First-principles data

| Crystal | Symmetry | System | Method | Remark | Result | measured |
|---|---|---|---|---|---|---|
| HgIn2PbBr4 | C2/m | - | HISS+SOC | - | cell volume per atom 33.7 A^3/atom | - |
| rhombohedral KRhSe₂ | R3m, No. 160 | +1.5% isotropic strain within the (0001) plane | DFT (PBEsol) | - | lowest zone-center optical phonon frequency (negative if imaginary) 98.00 cm^-1 | - |
| Sr2AgO4 | I4/mmm | - | HSE06 hybrid DFT | - | cell volume per atom 14.4 A^3/atom | - |
| rhombohedral Ti₂CSb | R3̄m, No. 166 | - | r2SCAN meta-GGA | - | e-ph resistivity at 300 K (I ∥ ab) 26.35 μΩ·cm; e-ph resistivity at 300 K (I ∥ c) 67.67 μΩ·cm; dimensionless electron–phonon coupling λel-ph 0.749; average distance an electron travels between collisions at 300 K 2.863 nm | - |
| zinc-blende BP | F-43m | -2% biaxial strain in the (110) plane | TM | - | cell volume per atom 11.1 A^3/atom | unstrained BP (F-43m): volume = 11.77 Å³/atom (diffraction) |
| MgInAlSe2S2 | C2 | - | r2SCAN meta-GGA | - | harmonic mean of the directional hole effective masses 1.134 m₀; highest Gamma-point phonon wavenumber of the calculated cell 441.8 cm^-1; alloy formation enthalpy from the I4̄ parent compounds MgInAlSe₄ and MgInAlS₄ 2.599 meV per atom | - |
| CrPdFeNi3 | R3m | - | PBEsol+DMFT | not the ground state | largest screened d-shell local moment in the paramagnetic phase 4.136 Bohr magnetons; largest instantaneous d-shell magnetic moment 4.258 Bohr magnetons | - |
| Pt5Ge | C2/m | - | r2SCAN meta-GGA | - | formation energy -0.14 eV per atom | - |
| rhombohedral ordered In₀.₈Ga₀.₂N | R3m, No. 160 | - | PET-MAD-S 1.6 (machine-learned potential) | without LO-TO splitting | highest phonon wavenumber at q = 0 (without LO–TO splitting) 667 cm^-1 | - |
| orthorhombic CsRb₃TeHI | Imm2, No. 44 | - | PET-MAD-S 1.6+D3(BJ) (machine-learned potential) | - | cell volume per atom 41.2 A^3/atom | - |
| tetragonal Au₂ZnSiS₄ | I4̄, No. 82 | - | MACE-MPA-0 (machine-learned potential) | - | formation energy -0.33 eV per atom | - |
| orthorhombic MnNiIrPt | Pmmm, No. 47 | using the VNiIrPt cell parameters | PBEsol+SOC | - | calculated band gap 0.00 eV | - |
| Li2S | Pnma | - | HSE06 hybrid DFT | - | lattice parameter along the a axis 6.262 Å; unit-cell parameter b 3.786 Å; unit cell dimension c 7.199 Å; density ρ 1.788 g/cm3; mean nearest-neighbor separation 2.414 Å; average distance between Li and its 3 nearest neighbours 2.470 Å | Li2S (Fm-3m): density = 1.66 g/cm³ (given as specific gravity) |
| tetragonal SrAu₂CuSn | I4̄m2, No. 119 | - | DFT-LDA | - | calculated band gap 0.00 eV | - |
| cubic KCaCoH₆ | F4̄3m, No. 216 | - | evGW0@r2SCAN | - | calculated lowest direct bandgap 3.991 eV | - |
| tetragonal Ni₆Ga₄AlSi | I4/mmm, No. 139 | - | DFT (PBEsol) | - | B0 181 GPa | - |
| TaMoInC | P-3m1 | - | DFT (PBEsol) | - | c33 304.9 GPa; c44 111.4 GPa; Poisson's ratio (Voigt–Reuss–Hill average) 0.278; longitudinal wave velocity of the polycrystalline aggregate 5.266 km s⁻¹; vt (polycrystal) 2.920 km s⁻¹; elastic-constant Debye temperature TD 394.2 K | - |
| LaYBi2 | R-3m | -0.5% biaxial strain in the (10-10) plane | r2SCAN meta-GGA | - | cell volume per atom 34.0 A^3/atom | - |
| hexagonal Sc₃AlB₈ | P6/mmm, No. 191 | - | PET-OMAD-S (machine-learned potential) | - | c44 133.5 GPa; highest Gamma-point phonon wavenumber of the calculated cell 848.5 cm^-1; alloy formation enthalpy from the P6/mmm parent compounds ScB₂ and AlB₂ -28.45 meV per atom; Poisson's ratio (Voigt–Reuss–Hill average) 0.135; longitudinal wave velocity of the polycrystalline aggregate 10.53 km s⁻¹; vt (polycrystal) 6.839 km s⁻¹ | - |
| orthorhombic Nb₅Ag | Cmmm, No. 65 | under uniaxial strain of -1.5% in the [100] direction | HSEsol | - | cell volume per atom 17.2 A^3/atom | - |
| orthorhombic ordered Hf₀.₇₅Zr₀.₂₅VSn | Amm2, No. 38 | - | r2SCAN meta-GGA | - | average distance between Zr and its 5 nearest neighbours 2.877 Å | - |
| trigonal GaSc₄InN₆ | P3m1, No. 156 | - | r2SCAN meta-GGA | - | calculated lowest direct bandgap 1.443 eV | - |
| trigonal TiNb₃C₂ | P3m1, No. 156 | - | DFT-LDA | - | near-Fermi-level density of states (DOS, window half-width ≈ 0.2 eV) 0.744 states/eV per atom | - |
| tetragonal Pt₄NbW₃ | I4/mmm, No. 139 | - | r2SCAN meta-GGA | - | formation energy -0.31 eV per atom | - |